When Zr5Fe2Pt [I4/mcm] is calculated with r2SCAN, the calculated bandgap energy is 0.00 eV.
We ran r2SCAN on Zr2Ti3Si4 [P21/c] and found that its interband imaginary permittivity ε″ at 3 eV is 13 and its interband imaginary permittivity ε″ at 5 eV is 10.
When Cs5P5Se12 [P-4] is calculated with r2SCAN+rVV10, the CBM effective mass is 0.92 m_0.
When WNi3Rh4 [Pmma] is calculated with r2SCAN, the magnetic moment is 0.33 μ_B/atom.
When YCoGa3 [Pm-3m] is calculated with r2SCAN, the heat of formation is -0.47 eV per atom.
We ran r2SCAN on CaCu2P4 [Fddd] and found that its ω_p is 1.51 eV, its root mean square (RMS) electron velocity on the Fermi surface is 3.28 ×10⁵ m/s, its λ × ρ_0 is 79.3 ×10⁻¹⁶ Ω m², its minimum unscreened plasma frequency is 1.35 eV, its ω_p,max is 1.69 eV and its ρλ along the most favorable axis is 71.7 ×10⁻¹⁶ Ω m².
We ran r2SCAN on Sm2InGe2 [P4/mbm] and found that its ρ × λ (worst axis) is 27.1 ×10⁻¹⁶ Ω m².
We ran r2SCAN on La2CuSn [P21/m] and found that its lanthanum 5d occupation number per atom is 2.1, its barycentre of the filled part of the La 5d band referenced to the Fermi energy is -1.59 eV, its lanthanum 4f occupation number per atom is 0.1, its barycentre of the filled part of the La 4f band referenced to the Fermi energy is -1.26 eV, its copper 3d occupation number per atom is 9.7 and its barycentre of the filled part of the Cu 3d band referenced to the Fermi energy is -3.00 eV.
When CuSe2 [P63/mmc] is calculated with r2SCAN, the ρ × λ (worst axis) is 18.1 ×10⁻¹⁶ Ω m².
When Sc2Se3 [P-1] is calculated with r2SCAN, the energy spacing of the two uppermost valence bands is 0.00 eV.
When La2Cu2O5 [P42/m] is calculated with r2SCAN+U, the volume per atom is 13.6 Å³/atom. Experimentally, La2Cu2O5 (Pbam) has a volume of 12.53 Å³/atom (diffraction).
We ran r2SCAN on Zr3PtS [Cmcm] and found that its ρ × λ (worst axis) is 20.3 ×10⁻¹⁶ Ω m².